## AgCN (R3m)
rev-vdW-DF2 results
cell volume per atom: 18.5 Å^3/atom

## PbSrPBr (R3m)
N12 results
cell volume per atom: 31.0 Å^3/atom

## Ga$_3$Al$_3$As$_2$Sb$_4$ (P3m1)
PET-OMat-S+D3(BJ) (machine-learned potential) results
cell volume per atom: 27.1 Å^3/atom

## Ca$_2$Ru$_3$O$_8$ (C2/m)
DFT (PBEsol) results
cell volume per atom: 12.1 Å^3/atom

## Mg$_2$Y$_3$Al (P$\bar{3}$m1)
DFT (LDA) results
cell volume per atom: 24.1 Å^3/atom

## Cu$_2$P$_2$O$_7$ (P2$_1$/c)
DFT (r2SCAN) results
cell volume per atom: 10.8 Å^3/atom
experimental value: Cu2P2O7 (C2/m): volume = 10.91 Å³/atom (diffraction)

## B2 CoGa (Pm-3m), +1.2% uniaxial strain along [001]
BLYP results
cell volume per atom: 12.5 Å^3/atom
experimental value: unstrained CoGa (Pm-3m): volume = 11.92 Å³/atom (diffraction)

## SnSi$_5$C$_6$ (P$\bar{4}$m2)
PET-MAD-S 1.6 (machine-learned potential) results
cell volume per atom: 11.2 Å^3/atom

## NbMo$_{15}$ (Pm$\bar{3}$m)
HISS+SOC results
cell volume per atom: 15.5 Å^3/atom

## In$_6$TeSe$_2$S$_3$ (P3m1)
rev-vdW-DF2 results
cell volume per atom: 29.2 Å^3/atom

## ordered ZnS$_{0.6}$Se$_{0.4}$ (R3m), -2.25% uniaxial strain parallel to [0001]
MACE-MPA-0+D3(BJ) (machine-learned potential) results
cell volume per atom: 20.6 Å^3/atom

## ordered Cs$_2$AgAs$_{0.5}$Sb$_{0.5}$ (Amm2)
DFT (PBEsol) results
cell volume per atom: 37.8 Å^3/atom

## Sc4SiO8 (C2/m)
DFT (PBEsol) results
cell volume per atom: 11.3 Å^3/atom

## ScAg$_2$Zn (Fm$\bar{3}$m)
DFT (r2SCAN) results
cell volume per atom: 17.4 Å^3/atom

## ordered Ta$_{0.5}$Nb$_{0.5}$Co$_2$Mo (P$\bar{4}$m2), +1.5% biaxial strain parallel to (001)
DFT (PBEsol) results
cell volume per atom: 13.2 Å^3/atom

## Ag$_2$CdGeS$_3$Te (Pm)
PET-OMAD-S (machine-learned potential) results
cell volume per atom: 24.3 Å^3/atom